Calculated properties

| formula | space group | system | theory | atomic volume [A^3/atom] | lab value |
|---|---|---|---|---|---|
| Zr₃CuAuIn | No. 123 | (1,1) superlattice | PBEsol | 19 | - |
| ordered AlSiSb₀.₅P₀.₅ | No. 7 | (2,2) superlattice | r2SCAN | 23 | - |
| tetragonal barium titanate | No. 99 | - | PBEsol | 13 | volume 12.85 Å³/atom (diffraction) |
| BaAu₂Al₂ | No. 129 | - | MACE-MPA-0 (machine-learned potential) | 23 | - |
| ZrCu | No. 65 | - | PBEsol | 17 | - |
| Ga3AsSb2 | F222 | - | PBEsol | 21 | - |
| MgVIrZn | No. 216 | - | r2SCAN | 14 | - |
| TaRuCoPt | No. 47 | - | r2SCAN | 14 | - |
| ZrGeO4 | I41/amd | - | r2SCAN | 12 | ZrGeO4 (I41/a): volume 10.41 Å³/atom (diffraction) |
| zinc-blende mercury selenide | - | - | LDA | 28 | volume 28.07 Å³/atom (diffraction) |
| ordered IrSnSe₀.₅S₀.₅ | No. 2 | (4,4) superlattice | PET-OMat-S (machine-learned potential) | 20 | - |
| WIr2 | C2/m | - | r2SCAN+D3(BJ) | 15 | - |
| TaMoCoRh | Pmmm | - | PBEsol | 14 | - |
| Mg₄PdPtCu₆ | No. 166 | (2,2) superlattice | PBEsol | 15 | - |
| IrSn2 | Fm-3m | - | rSCAN | 21 | volume 21.22 Å³/atom (diffraction) |
| Sr₄CdInSi₂ | No. 25 | (1,1) superlattice | revTPSS | 32 | - |
| Pb₂CdSnSe₂S₂ | No. 10 | (2,2) superlattice | PBEsol | 25 | - |
| ordered Hf₀.₅Zr₀.₅NiAuAl | No. 156 | (3,3) superlattice | PBEsol | 16 | - |
| Y₂RuZnB | No. 123 | - | MACE-MPA-0 (machine-learned potential) | 20 | - |
| Ba₂Au₂GaSn | No. 26 | (1,1) superlattice | r2SCAN | 28 | - |
| Cu4Ge2TeSSe4 | Cm | 1 + 1 superlattice | rSCAN | 22 | - |
| InGaBiAs | Pmm2 | 3 + 3 superlattice | r2SCAN | 30 | - |
| ordered Hf₁.₅Ti₁.₅Al | No. 25 | (1,1) superlattice | PBEsol | 18 | - |
| ordered Zr₀.₅Ti₀.₅S₀.₅Se₁.₅ | No. 8 | - | HSE06+D3(BJ) | 22 | - |
| Hf₄GaSn | No. 57 | (2,2) superlattice | PBEsol | 20 | - |
| MoWAg2CuAl3 | Pm | 2 + 2 superlattice | r2SCAN | 15 | - |
| CdAs2 | I4122 | - | OFR2 | 25 | - |
| NaAgCdS₂ | No. 156 | - | WC | 21 | - |
| MoGeO₂ | No. 166 | - | PBEsol | 12 | - |
| rutile niobium dioxide | - | - | MACE-MPA-0 (machine-learned potential) | 12 | NbO2 (I41/a): volume 11.59 Å³/atom (diffraction) |
| BaGaBi | No. 156 | - | r2SCAN | 34 | - |
| HfZrCSe | No. 187 | - | HSE06 | 16 | - |